Calculated properties

YFe6Si6 in P6/mmm; r2SCAN+rVV10 (remark: doubtful: it includes the strain energy of another functional's geometry); ΔE_f -0.4 eV atom⁻¹
ZrTiV4Ge4 in P4/m; LDA; average DOS within approximately ±0.4 eV of the Fermi level 0.677 states/eV per atom
PdSnS in P2_13, neutral S monovacancy, 24-atom cell; HSE06; theoretical max. energy gap near E_F 0.240 eV; theoretical energy of the lowest unoccupied state relative to the highest occupied state 0.240 eV
FrLiWO4 in I-4; r2SCAN; cell parameter a 5.981 Å; unit-cell parameter c 8.365 Å
CaMg14Hf in P4/mmm, neutral Mg monovacancy (site 2 of 5), 32-atom cell, from the pure elements; MACE-MPA-0 (machine-learned potential); defect formation energy 0.9 eV
Hf2Ge in I4/mcm, (101) surface, 8.2 Å film; MS-B86bl; theoretical energy band gap 0.0 eV; vs lab value: bulk Hf2Ge (I4/mcm): band gap = 0 eV (metallic, no gap)
ZnWO4 in P2/c, Co substituting for Zn, 1 in 8; PBEsol; total magnetic moment per cell 3 μ_B; highest spin moment of any atom 2.475 μ_B
Nb2WSi2 in P4/mbm; r2SCAN+SOC; average DOS within approximately ±0.2 eV of the Fermi level 0.520 states/eV per atom
Nb2CN(11-20) slab in P3m1, 7.7 Å film; r2SCAN; surface energy γ 2.7 J m-2
CaCu2Al(10-10) slab in P6_3/mmc, 10.9 Å film; r2SCAN; surface energy γ 1.5 J m-2
K2CuBr3 in Pnma, Se substituting for Br (site 1 of 3), 1 in 24; r2SCAN+D4; energy of substitution 2.3 eV
LaIr2SnGe in Cmme, Co-on-Ir substitution (5-fold site), 1 in 12; vdW-DF-cx (remark: doubtful: it includes the strain energy of another functional's geometry); energy of substitution 0.4 eV